{"formula": "TiMoSi2", "sg": "Pmn21", "case": "(100) surface, 3.9 Å film", "xc": "DFT (PBE)", "work function Φ [eV]": 4.45}
{"formula": "Ir-Rh compound Ir₃Rh", "sg": "I4/mmm, No. 139", "case": "(100) face, slab thickness = 7.6 Å", "xc": "DFT (PBEsol)", "work function Φ [eV]": 5.58}
{"formula": "strontium platinum silicide SrPtSi", "sg": "P2₁3, No. 198", "case": "(001) face, slab thickness = 9.8 Å", "xc": "AM05", "work function Φ [eV]": 2.85}
{"formula": "Co-Ag-Al compound CoAgAl", "sg": "P3m1, No. 156", "case": "(112̄0) face, slab thickness = 7.0 Å", "xc": "r2SCAN meta-GGA", "work function Φ [eV]": 4.29}
{"formula": "indium copper antimonide InCu₂Sb", "sg": "P6̄m2, No. 187", "case": "(112̄0) face, slab thickness = 8.4 Å", "xc": "DFT (PBE)", "work function Φ [eV]": 4.41}
{"formula": "TaSiC₂", "sg": "P6₃mc, No. 186", "case": "(101̄0) face, slab thickness = 5.6 Å", "xc": "DFT (PBEsol)", "work function Φ [eV]": 3.92}
{"formula": "Nb₂TaCN₂", "sg": "Immm, No. 71", "case": "(010) face, slab thickness = 6.6 Å", "xc": "DFT (PBE)", "work function Φ [eV]": 3.28}
{"formula": "eta-Sn₄Au", "sg": "Ccce, No. 68", "case": "(001) face, slab thickness = 6.5 Å", "xc": "DFT (PBE)", "work function Φ [eV]": 4.05}
{"formula": "ordered Hf₀.₅Zr₀.₅Si", "sg": "Pmc2₁, No. 26", "case": "(010) face, slab thickness = 5.3 Å", "xc": "DFT (PBE)", "work function Φ [eV]": 3.97}
{"formula": "VPBr", "sg": "P63mc", "case": "sheet, 1 layer", "xc": "r2SCAN+rVV10", "remark": "doubtful", "work function Φ [eV]": 5.43}
{"formula": "PdHg", "case": "(110) film, about 11 Å thick, with In for the outermost Hg", "xc": "WC", "work function Φ [eV]": 4.50}
{"formula": "zirconium tantalum carbide ZrTaC₂", "sg": "R3̄m, No. 166", "case": "(101̄0) face, slab thickness = 4.6 Å", "xc": "DFT (PBEsol)", "work function Φ [eV]": 4.22}
{"formula": "ordered TiSi₀.₅Ge₀.₅", "sg": "P6̄m2, No. 187", "case": "(010) face, slab thickness = 3.5 Å", "xc": "r2SCAN meta-GGA", "work function Φ [eV]": 4.53}
{"formula": "gamma-TiCu", "sg": "P4/nmm", "case": "(100) surface, 6.2 Å film", "xc": "r2SCAN meta-GGA", "work function Φ [eV]": 3.56}
{"formula": "Sn", "sg": "Fm-3m", "case": "(111) surface, 13.7 Å film", "xc": "DFT (PBEsol)", "work function Φ [eV]": 3.91, "observed": "Sn (I41/amd): work function = 4.42 eV"}
{"formula": "vanadium molybdenum nitride VMoN₂", "sg": "P6̄m2, No. 187", "case": "(112̄0) face, slab thickness = 5.6 Å", "xc": "DFT (PBEsol)", "work function Φ [eV]": 3.97}
{"formula": "yttrium arsenide YAs", "case": "(001)-oriented slab, ca. 12 Å thick, outermost yttrium exchanged for lutetium", "xc": "DFT (PBE)", "work function Φ [eV]": 4.14}
{"formula": "CrCoCu", "sg": "Imm2", "case": "(100) surface, 5.0 Å film", "xc": "DFT (PBEsol)", "remark": "doubtful", "work function Φ [eV]": 4.78}
{"formula": "yttrium palladium germanide YPdGe", "sg": "F4̄3m, No. 216", "case": "(110) face, slab thickness = 4.5 Å", "xc": "DFT (PBE)", "work function Φ [eV]": 3.15}
{"formula": "Ni-Cu-Al compound NiCuAl", "case": "(110)-oriented slab, ca. 12 Å thick, outermost aluminum exchanged for gallium", "xc": "r2SCAN meta-GGA", "work function Φ [eV]": 4.84}
{"formula": "Ni", "case": "(110)-oriented slab, roughly 7 angstroms thick", "xc": "DFT (PBEsol)", "work function Φ [eV]": 4.59}
{"formula": "ScPdZnAl", "sg": "F-43m", "case": "(110) surface, 9.0 Å film", "xc": "DFT (PBEsol)", "work function Φ [eV]": 4.13}
{"formula": "hafnium zirconium vanadium nitride HfZrVN₃", "sg": "P3m1, No. 156", "case": "(112̄0) face, slab thickness = 4.7 Å", "xc": "DFT (PBE)", "remark": "doubtful", "work function Φ [eV]": 3.45}
{"formula": "Nb-Mo compound NbMo₂", "sg": "P3̄m1, No. 164", "case": "(101̄0) face, slab thickness = 10.5 Å", "xc": "AM05", "remark": "doubtful: the cells may differ in a second way, such as a distortion that only some of them made, so their differences needn't come from the stated change", "work function Φ [eV]": 3.72}